Simulation summary

We ran r2SCAN on CsRbH₄N₂ [Pm, monoclinic] and found that its cell volume per atom is 16.6 Å3/atom.
When CrSe [P63/mmc] is calculated with PBEsol (remark: not the ground state), the cell volume per atom is 16.9 Å3/atom. Experimentally, CrSe (P63/mmc) has a volume of 17.97 Å³/atom (diffraction).
We ran PBEsol on copper germanium sulfide [Imm2, orthorhombic] and found that its cell volume per atom is 18.0 Å3/atom.
When NaLiSe [F-43m] is calculated with r2SCAN, the cell volume per atom is 22.2 Å3/atom.
When Ti3ReCo2 [P4/mmm] is calculated with PET-OMat-S (machine-learned potential), the cell volume per atom is 14.0 Å3/atom.
When NaBeAs [P-6m2] is calculated with LDA, the cell volume per atom is 18.0 Å3/atom. In the lab, NaBeAs (P63/mmc) shows a volume of 18.85 Å³/atom (diffraction).
When PbGe₇ [R3, rhombohedral] is calculated with PET-OMat-S (machine-learned potential), the cell volume per atom is 23.8 Å3/atom.
We ran LDA on InAlPAs [Pmm2] and found that its cell volume per atom is 23.5 Å3/atom.
When MgRuPdIn [F-43m, cubic] is calculated with PET-OMAD-S (machine-learned potential), the cell volume per atom is 15.8 Å3/atom.
When LiPd₂Au₉ [P-3m1, trigonal] is calculated with PBEsol, the cell volume per atom is 16.2 Å3/atom.
When AlSiCN [P3m1, trigonal] is calculated with PBEsol+D3(BJ), the cell volume per atom is 10.3 Å3/atom.
We ran MACE-MPA-0 (machine-learned potential) on LiScCuAl [F-43m, cubic] and found that its cell volume per atom is 15.3 Å3/atom.
When La₂NiRhGe₆ [Amm2, orthorhombic] is calculated with PBEsol, the cell volume per atom is 18.9 Å3/atom.
We ran TM on titanium monoselenide [P6₃/mmc, hexagonal] and found that its cell volume per atom is 16.7 Å3/atom. In the lab, it shows a volume of 17.06 Å³/atom (diffraction).
We ran rVV10 on HfSn2S5Se [Cm] (-1.5% uniaxial strain along [001]) and found that its cell volume per atom is 24.0 Å3/atom.
We ran PBEsol on MgZrIrTl [F-43m, cubic] and found that its cell volume per atom is 18.0 Å3/atom.
When SrMgAl3 [I-4m2] is calculated with r2SCAN, the cell volume per atom is 23.6 Å3/atom.
We ran r2SCAN on MgZn3O4 [P-4m2] and found that its cell volume per atom is 11.8 Å3/atom.
When Ga₃AlN₂P₂ [Amm2, orthorhombic] is calculated with PBEsol+D3, the cell volume per atom is 15.3 Å3/atom.
When LiMnBr4 [I-4] is calculated with r2SCAN, the cell volume per atom is 31.2 Å3/atom.
We ran HISS on HfTi₃Ga₄Sb₄ [I4mm, tetragonal] and found that its cell volume per atom is 19.6 Å3/atom.
We ran PBEsol on CoPt₈ [I4/mmm, tetragonal] (external pressure of 10 GPa) and found that its cell volume per atom is 14.2 Å3/atom.
We ran PBEsol on BaZnOPo [P6₃mc, hexagonal] and found that its cell volume per atom is 26.3 Å3/atom.
We ran rigid-ion Morse (force field) on tetragonal SrTiO3 [I4/mcm] (remark: doubtful) and found that its cell volume per atom is 12.1 Å3/atom. In experiments on it, the volume is 11.84 Å³/atom (diffraction).
We ran PBEsol on Rh₅Mg [Cmmm, orthorhombic] and found that its cell volume per atom is 13.9 Å3/atom.
We ran HSE06 on CdAg₃ [P-6m2, hexagonal] and found that its cell volume per atom is 18.5 Å3/atom.
When Pd₅Ag₃ [Cmmm, orthorhombic] is calculated with HSE06, the cell volume per atom is 15.9 Å3/atom.
When YSi2 [P6/mmm] (+2.4% uniaxial strain along [1-100]) is calculated with LDA, the cell volume per atom is 18.1 Å3/atom. Experiment gives unstrained YSi2 (P6/mmm) a volume of 17.53 Å³/atom (diffraction).
We ran r2SCAN on CdPbAs₂ [P-4m2, tetragonal] and found that its cell volume per atom is 30.0 Å3/atom.
When RhGaS [Pmn2₁, orthorhombic] (-2% uniaxial strain parallel to [010]) is calculated with HSE06, the cell volume per atom is 16.0 Å3/atom.
We ran r2SCAN on BaIrTe [P-6m2, hexagonal] and found that its cell volume per atom is 28.8 Å3/atom.
We ran vdW-DF-C09 on Ir₃Ru [P4/mmm, tetragonal] and found that its cell volume per atom is 13.9 Å3/atom.